zincblende zinc(II) sulfide
functional: r2SCAN+D3(BJ)+SOC
cell volume per atom: 19.3 A^3/atom
experimental value: volume = 19.84 Å³/atom (diffraction)

CrTiS₄ in Cmmm
functional: GGA-PBE
cell volume per atom: 18.6 A^3/atom

CdCO in I212121, +3% biaxial strain in the (001) plane
functional: GGA-PBE
cell volume per atom: 18.4 A^3/atom

HfSnO₄ in Cmmm, (001)-plane biaxial strain: -1.5%
functional: PET-OMat-S (machine-learned potential)
cell volume per atom: 12.4 A^3/atom

Al₄P₂AsSb in P4̄2m, uniaxial strain ∥ [110]: -3.6%
functional: GFN1-xTB (tight binding)
cell volume per atom: 21.9 A^3/atom

rutile stannic oxide, (001)-plane biaxial strain: +1.5%
functional: rigid-ion Morse (force field)
cell volume per atom: 12.2 A^3/atom
experimental value: unstrained SnO2 (P42/mnm): volume = 11.97 Å³/atom (diffraction)

titanium arsenide in P6₃/mmc
functional: GGA-PBE
cell volume per atom: 17.5 A^3/atom

InB₇N₈ in Cmm2, pressurized to 4 GPa
functional: rev-vdW-DF2
cell volume per atom: 9.1 A^3/atom

LiMg in P6̄m2, (101̄0)-plane biaxial strain: -0.75%
functional: CHGNet 0.3.0 (machine-learned potential)
cell volume per atom: 21.0 A^3/atom

Al₄PAs₃ in Amm2, (001)-plane biaxial strain: -2.4%
functional: GFN1-xTB (tight binding)
cell volume per atom: 21.1 A^3/atom

SnGe₂S₃ in P3m1
functional: GGA-PBE
cell volume per atom: 22.4 A^3/atom

MgZn₃S₂Se₂ in P3m1, uniaxial strain ∥ [0001]: -1.5%
functional: GGA-PBE
cell volume per atom: 22.4 A^3/atom